HSE06 hybrid DFT predicts that Vac<sub>Hf</sub><sup>×</sup> in Y<sub>2</sub>HfN<sub>3</sub> (I4/mmm) (30 atoms/cell) has an electronic density of states near the Fermi level (within about 0.4 eV) of 0.094 states/eV per atom.
HISS predicts that a (010) slab of La<sub>2</sub>CuSn<sub>6</sub> (Amm2) (t<sub>film</sub> = 4.5 Å) has a calculated VBM–CBM gap of 0.0 eV.
r2SCAN meta-GGA gives a (100) slab of Ti<sub>6</sub>RhCu (I4/mmm) (t<sub>film</sub> = 4.3 Å) an electronic density of states near the Fermi level (within about 0.2 eV) of 1.251 states/eV per atom.
r2SCAN meta-GGA predicts that C substituting for O (site 3 of 3) in SrTa4O11 (P6322) (1 in 22) has a substitution energy E<sub>sub</sub> of 8.6 eV.
DFT (PBEsol) gives a (110) slab of Ca<sub>2</sub>AgIn (Fm-3m) (t<sub>film</sub> = 10.5 Å) an electronic density of states near the Fermi level (within about 0.2 eV) of 0.737 states/eV per atom.
TASK gives a thin (11-20)-oriented layer of RbScS<sub>2</sub> (film thickness ~10 Å) an ionization potential (IP) of 4.3 eV.
MGGAC predicts that a sheet of WO2Cl2 (Cc) (1 layer) has an E<sub>vac</sub> − E<sub>CBM</sub> of 6.0 eV.
OFR2 gives Mg<sub>Ta</sub><sup>×</sup> in Mg<sub>3</sub>TaIr<sub>4</sub> (P4/mmm) (32-atom cell, μ<sub>i</sub> = μ<sub>i</sub>(pure element)) (remark: doubtful: it includes the strain energy of another functional's geometry) a defect formation enthalpy ΔH<sub>f</sub> of 1.9 eV.
r2SCAN meta-GGA gives Hf<sub>Zr</sub> (site 1 of 2) in Zr<sub>3</sub>NbC<sub>4</sub> (Cmmm) (substituted fraction x = 1/12) a substitution energy E<sub>sub</sub> of -0.1 eV.
vdW-DF3-opt2 predicts that Sc<sub>5</sub>InN<sub>6</sub> (Pmmm) has a calculated largest E<sub>g</sub> near the Fermi energy of 0.449 eV and a calculated energy of the lowest unoccupied state relative to the highest occupied state of 0.449 eV.
DFT-LDA gives the (100) surface of CdZnS2 (P-4m2) (9.8 Å film) an ionization potential (IP) of 6.0 eV.
HISS predicts that the (100) surface of Cd3Zn2Te5 (I-4m2) (4.5 Å film) has a calculated VBM–CBM gap of 3.1 eV. In experiments on Zn0.40Cd0.60Te (alloy, F-43m), the band gap is 1.84 eV (film, 4.5 K, exciton photoluminescence plus binding energy).